Simulation summary

| formula | space group | case | functional | remark | result | lab value |
|---|---|---|---|---|---|---|
| (110) β-cristobalite-type GeO2 surface | I-42d, No. 122 | 7.2 Å film | PBEsol | - | calculated minimum direct energy gap 2.208 eV | bulk GeO2 (rutile, P42/mnm): band gap = 4.68 eV (10 K, optical absorption) |
| LiAg3Cl4 | I-42m, No. 121 | - | HISS+SOC | - | calculated minimum direct energy gap 4.007 eV | - |
| Cs3AgF4 | Immm, No. 71 | - | HISS | - | calculated minimum direct energy gap 4.870 eV | - |
| (110) WTiO4 surface | I41md, No. 109 | 7.1 Å film | HSE12 | doubtful | calculated minimum direct energy gap 0.694 eV | - |
| BiSBr | P21/m | sheet, 5 layers | HISS | - | calculated minimum direct energy gap 2.849 eV; harmonic average of the effective mass of holes over crystal directions 1.292 m_e | BiSBr (Pnma): smallest direct gap = 2.25 eV (nanostructure, optical absorption) |
| AuGaTe2 | Ibam, No. 72 | free-standing 2D crystal, 2 layers | TASK | - | calculated minimum direct energy gap 1.266 eV | - |
| fergusonite YTaO4 | C2/c, No. 15 | - | LDA | - | calculated minimum direct energy gap 4.198 eV | band gap = 5.0 eV (transmittance) |
| (11-20) In3Al2N4As surface | R3m, No. 160 | 5.3 Å film | HSEsol | - | calculated minimum direct energy gap 1.187 eV | - |
| CaO4Cl2 | Ccce, No. 68 | free-standing 2D crystal, 1 layer | HSE06+D3 | - | calculated minimum direct energy gap 4.963 eV | - |
| InAl2AsSb2 | Imm2, No. 44 | - | HSE06 | - | calculated minimum direct energy gap 1.470 eV; harmonic average of the effective mass of holes over crystal directions 0.192 m_e | - |
| (100) Tl2HgBr4 surface | C2/m, No. 12 | 11.8 Å film | HSEsol | - | calculated minimum direct energy gap 2.773 eV | - |
| (001) pseudobrookite Sc2TiO5 surface | - | 20.0 Å film | HSE03 | - | calculated minimum direct energy gap 4.802 eV | - |